{"formula": "Ni4Sn3Sb", "sg": "No. 25", "xc": "LDA", "electronic density of states near the Fermi level (within about 0.4 eV) [states/eV per atom]": 0.498}
{"formula": "VMnCo4Ga2", "sg": "No. 166", "case": "(0001)-plane biaxial strain: -1.5%", "xc": "r2SCAN", "electronic density of states near the Fermi level (within about 0.4 eV) [states/eV per atom]": 0.543, "spin polarisation in the vicinity of the Fermi level [%]": 33.97, "maximum local spin moment [μ_B]": 3.267, "E(ε) − E(0) [meV per atom]": 7.094, "avg. in-plane stress (+ = tension) [GPa]": -6.641}
{"formula": "LaTlSeTe", "sg": "No. 187", "case": "at the lattice parameters of YTlSeTe", "xc": "HSE06", "computed band gap [eV]": 1.41}
{"formula": "FeHfF6", "sg": "No. 148", "xc": "MACE-MPA-0 (machine-learned potential)", "bulk modulus B [GPa]": 33}
{"formula": "In6BSb7", "sg": "No. 146", "xc": "SevenNet-0+D3(BJ) (machine-learned potential)", "G_VRH [GPa]": 10.04, "E_VRH [GPa]": 27.86, "elastic constant C11 [GPa]": 55.38, "elastic constant C12 [GPa]": 34.56, "elastic constant C13 [GPa]": 32.92, "elastic constant C33 [GPa]": 60.96}
{"formula": "KSrCO3F", "sg": "P-6m2", "case": "-3% biaxial strain in the (0001) plane, other dimensions held", "xc": "HSE06@PBE", "computed band gap [eV]": 6.14, "experiment": "unstrained KSrCO3F (P-6m2): optical gap = 6.36 eV (single crystal, UV transmission cut-off wavelength)"}
{"formula": "Cd2SeTe", "case": "sheet", "xc": "PBEsol", "mean nearest-neighbour distance [Å]": 2.786, "thickness between the outermost atoms [Å]": 3.464, "a-axis lattice constant [Å]": 3.960, "mean first-shell distance ⟨R⟩ for the Cd site [Å]": 2.809}
{"formula": "Ba2TaPt4Si3", "sg": "No. 115", "xc": "PBEsol", "formation energy [eV/atom]": -0.73}
{"formula": "Cu3Ni3Sn2", "sg": "No. 6", "case": "(010)-plane biaxial strain: -2.4%", "xc": "r2SCAN", "volume [Å³/atom]": 12.8}
{"formula": "BaB6 (barium boride)", "sg": "No. 221", "xc": "revPBE0", "computed direct gap E_g,dir [eV]": 1.167}
{"formula": "Co2TaSi2", "sg": "I4/mmm", "case": "+1.2% biaxial strain in the (100) plane", "xc": "PBEsol", "electronic density of states near the Fermi level (within about 0.2 eV) [states/eV per atom]": 0.475, "E(ε) − E(0) [meV per atom]": 4.073, "avg. in-plane stress (+ = tension) [GPa]": 4.418}
{"formula": "Ag2CdSnSe2Te2", "sg": "No. 5", "xc": "PBEsol", "formation energy [eV/atom]": -0.22}
{"formula": "Fe10AlGa5", "sg": "Immm", "xc": "PBEsol", "crystal density [g/cm^3]": 8.055, "mean nearest-neighbour distance [Å]": 2.521, "a-axis lattice constant [Å]": 7.143, "b-axis length [Å]": 7.294, "lattice parameter c [Å]": 7.391, "mean distance between the aluminum site and the 12 closest atoms [Å]": 2.588}
{"formula": "In4SeS3", "sg": "Cm", "xc": "rev-vdW-DF2", "formation energy [eV/atom]": -0.56}
{"formula": "Ti5WMn4", "sg": "No. 123", "case": "P = 4 GPa", "xc": "PBEsol", "volume [Å³/atom]": 13.0}
{"formula": "CsICl6", "sg": "R-3", "xc": "HSE06", "computed direct gap E_g,dir [eV]": 3.364, "median ħω of optical transitions [eV]": 5.852}
{"formula": "Cs2FeSe2", "sg": "Ibam", "xc": "PBEsol", "remark": "without LO-TO splitting", "highest Γ-point phonon frequency [cm-1]": 238}
{"formula": "Mn5ZnGa4", "sg": "No. 123", "case": "(001)-plane biaxial strain: +2.4%", "xc": "PBEsol", "a-axis lattice constant [Å]": 2.742, "lattice parameter c [Å]": 17.20, "crystal density [g/cm^3]": 7.947, "mean nearest-neighbour distance [Å]": 2.588, "d_min(Zn–first shell) [Å]": 2.598, "distance from zinc to the furthest atom in its first coordination sphere [Å]": 2.742}
{"formula": "Mg2C (magnesium methanide)", "sg": "No. 225", "case": "ε_[111] = +1%, uniaxial", "xc": "PBEsol", "volume [Å³/atom]": 13.4}
{"formula": "CsCuBr2I", "sg": "No. 139", "xc": "GAM", "lowest optical phonon frequency at Γ (imaginary shown as negative) [cm-1]": -25.47}
{"formula": "W2ZrS5Te", "sg": "No. 156", "xc": "r2SCAN+D3(BJ)", "formation energy [eV/atom]": -0.97}
{"formula": "Cd2TaN3", "sg": "No. 12", "xc": "r2SCAN", "crystal density [g/cm^3]": 9.853, "mean nearest-neighbour distance [Å]": 2.180, "a-axis lattice constant [Å]": 5.630, "b-axis length [Å]": 9.791, "lattice parameter c [Å]": 5.802, "lattice parameter β (conventional cell) [deg]": 109.3}
{"formula": "FeIr2Co", "sg": "No. 59", "xc": "r2SCAN", "electronic density of states near the Fermi level (within about 0.2 eV) [states/eV per atom]": 1.005, "spin polarisation in the vicinity of the Fermi level [%]": 39.72, "maximum local spin moment [μ_B]": 2.686}
{"formula": "MnNi5Fe2", "sg": "No. 139", "case": "(001)-plane biaxial strain: -2%", "xc": "r2SCAN", "electronic density of states near the Fermi level (within about 0.2 eV) [states/eV per atom]": 0.485, "spin polarisation in the vicinity of the Fermi level [%]": -48.79, "maximum local spin moment [μ_B]": 3.507}
{"formula": "RbGaBiH", "sg": "No. 156", "xc": "PBEsol", "lowest optical phonon frequency at Γ (imaginary shown as negative) [cm-1]": 67.59}
{"formula": "Ti2SnSe6", "sg": "No. 12", "xc": "r2SCAN+rVV10", "formation energy [eV/atom]": -0.98}
{"formula": "Mo2PdNiSi2", "sg": "F-43m", "xc": "PBEsol", "volume [Å³/atom]": 15.2}
{"formula": "CsMg4SbAs2", "sg": "No. 123", "xc": "HSE06", "formation energy [eV/atom]": -0.70}
{"formula": "CdZn3Te4", "sg": "I-42m", "xc": "PET-OMAD-S+D3(BJ) (machine-learned potential)", "G_VRH [GPa]": 20.90, "E_VRH [GPa]": 55.12, "elastic constant C11 [GPa]": 68.15, "elastic constant C12 [GPa]": 42.15, "elastic constant C13 [GPa]": 41.88, "elastic constant C33 [GPa]": 67.16}
{"formula": "Li2MgSiS4", "sg": "I-4", "xc": "HSE12s", "computed band gap [eV]": 4.54}
{"formula": "TiCo2PtSi5", "sg": "No. 156", "case": "at the lattice parameters of TiCo2NiSi5", "xc": "r2SCAN", "computed band gap [eV]": 0.00}
{"formula": "Tl2Se (thallous selenide)", "sg": "No. 164", "xc": "r2SCAN", "remark": "doubtful", "lattice parameter c [Å]": 5.801}